Simulation summary

monoclinic gallium telluride; r²SCAN (remark: without LO-TO splitting); ω_max(Γ): 283 cm-1 [lab value: highest zone-centre phonon = 284 cm⁻¹ (Raman scattering)]
hemimorphite (Zn4Si2O7(OH)2·H2O); B3LYP; C33: 124 GPa; C44: 19.6 GPa; C66: 26.4 GPa
chalcostibite CuSbS2 (Pnma); vdW-DF3-opt2; ΔE_f: -0.30 eV atom⁻¹ [lab value: formation enthalpy = -119 kJ/mol (298 K, EMF)]
bismuth silicon oxide (I23); BEEF-vdW; isotropic shear modulus: 25.9 GPa; effective isotropic Young modulus Y: 66.5 GPa; ν_iso: 0.281; C11: 104 GPa; C12: 23.8 GPa; C13: 23.8 GPa [lab value: shear modulus = 33 GPa, Young's modulus = 84 GPa, Poisson's ratio = 0.28, C11 = 129.8 GPa, C12 = 28 GPa (295 K)]
cubic perovskite cesium calcium chloride; GGA-PBEsol; V/N: 30.6 Å^3/atom
monoclinic double perovskite NbInSr2O6; GGA-PBE; electronic dielectric constant: 4.74
hexagonal magnesium diboride; PBE+D3; V/N: 9.3 Å^3/atom [lab value: volume = 9.68 Å³/atom (diffraction)]
aluminum chloride (C2/m); GGA-PBEsol; a: 5.934 Å; unit cell dimension b: 10.276 Å; unit-cell edge length c: 6.621 Å; beta: 106.49 ° [lab value: a = 5.914, b = 10.234, c = 6.148 Å (diffraction structure refinement, on the paper's own axes)]
monoclinic nickel diphosphide; LAK; a: 6.682 Å; unit cell dimension b: 5.618 Å; unit-cell edge length c: 5.660 Å; beta: 119.15 ° [lab value: a = 6.374, b = 5.616, c = 5.629 Å (single crystal, 100 K, single-crystal X-ray diffraction, on the paper's own axes)]
indium(I) bromide (Cmcm); optB88-vdW; ΔE_f: -0.75 eV atom⁻¹ [lab value: formation enthalpy = -175.3 kJ/mol (298.15 K)]
rock-salt EuTe (Fm-3m); r2SCAN+D3; TO phonon frequency at Γ: 115 cm-1 [lab value: zone-centre TO phonon = 102.3 cm⁻¹ (IR measurements)]
gamma-tungsten trioxide; PBE+D3 (remark: D3 may have made this false); a: 7.418 Å; unit cell dimension b: 7.631 Å; unit-cell edge length c: 10.865 Å; beta: 132.99 ° [lab value: a = 7.297, b = 7.528, c = 7.68 Å (monoclinic, powder, P21/n setting, XRD Rietveld refinement, on the paper's own axes)]
yttrium tetraboride (P4/mbm), on the r2SCAN structure; RPA; atomisation energy per atom: 5.97 eV atom⁻¹
gadolinium orthoferrite (Pnma); r2SCAN+D4 (remark: in its own antiferromagnetic order); magnetization M: 0.00 μB/atom [lab value: saturation moment per atom = 0.0098 μB (orthoferrite, in a saturating field, weak ferromagnetic moment of canted antiferromagnet)]
intermetallic HfAu3 (Pmmn); GGA-PBE; ΔE_f: -0.49 eV atom⁻¹
3C-gallium phosphide; OFR2; theoretical smallest direct gap: 1.98 eV [lab value: smallest direct gap = 2.77 eV (298 K, spectroscopic ellipsometry)]
CsCeCdSe3 (Cmcm); r2SCANh; V/N: 34.0 Å^3/atom [lab value: volume = 32.91 Å³/atom (153 K, diffraction)]
Pd2In3 (P-3m1); B3LYP; V/N: 21.4 Å^3/atom
alpha-molybdenum disilicide (I4/mmm); r2SCAN+rVV10; C33: 548 GPa; C44: 216 GPa; C66: 208 GPa [lab value: C33 = 514.5 GPa, C44 = 207 GPa (C11b, single crystal, 0 K values), C66 = 200 GPa (C11b, single crystal, 0 K values)]
alpha-magnesium; revTPSS; V/N: 22.6 Å^3/atom [lab value: volume = 23.24 Å³/atom (diffraction)]
NZP-type RbTi2P3O12; RPBE; bulk modulus B: 106 GPa [lab value: bulk modulus = 104 GPa (R-3c, single crystal, high-pressure single-crystal XRD)]
Eu3Fe5O12 (Ia-3d); r²SCAN; isotropic shear modulus: 71.5 GPa; effective isotropic Young modulus Y: 185 GPa; ν_iso: 0.297; C11: 254 GPa; C12: 102 GPa; C13: 102 GPa [lab value: shear modulus = 74.5 GPa (garnet, 298 K, Hill average of single-crystal stiffnesses), Young's modulus = 192.6 GPa (garnet, 298 K, Hill average of single-crystal stiffnesses), Poisson's ratio = 0.293 (garnet, 298 K, Hill average of single-crystal stiffnesses), C11 = 251 GPa (garnet, single crystal, 300 K), C12 = 107 GPa (garnet, single crystal, 300 K)]
YbTe (Fm-3m); B3LYP; TO phonon frequency at Γ: 91.8 cm-1 [lab value: zone-centre TO phonon = 98 cm⁻¹ (IR)]
LaCuOS (P4/nmm); RPBE; V/N: 17.7 Å^3/atom [lab value: volume = 17.00 Å³/atom (diffraction)]
intermetallic Sc2Co (I4/mcm); r²SCAN; V/N: 18.8 Å^3/atom [lab value: volume = 19.04 Å³/atom (diffraction)]
hcp titanium; OFR2; a: 2.917 Å; unit-cell edge length c: 4.619 Å [lab value: a = 2.95, c = 4.72 Å]
tetragonal trinickel phosphide; r2SCANh; isotropic shear modulus: 60.9 GPa; effective isotropic Young modulus Y: 168 GPa; ν_iso: 0.378; C11: 282 GPa; C12: 213 GPa; C13: 192 GPa
pyrite-type platinum diantimonide; revPBE; V/N: 23.8 Å^3/atom [lab value: volume = 22.28 Å³/atom (diffraction)]
MnAl2O4 spinel (Fd-3m); r2SCAN0; local spin moment on Mn: 4.04 μ_B [lab value: ordered moment = 3.58 μB (spinel, for Mn, 4.2 K, tetrahedral site, inversion 0.042, not corrected for inversion, neutron diffraction)]
hausmannite (manganese(II,III) oxide); SCAN (remark: in its own antiferromagnetic order); magnetization M: 0.00 μB/atom [lab value: saturation moment per atom = 0.2643 μB (spinel, single crystal, magnetometry)]
MnSO4 (Cmcm); AM05 (remark: in its own antiferromagnetic order); magnetization M: 0.00 μB/atom
CuSO4 (Pnma); MS2 (remark: in its own antiferromagnetic order); magnetization M: 0.00 μB/atom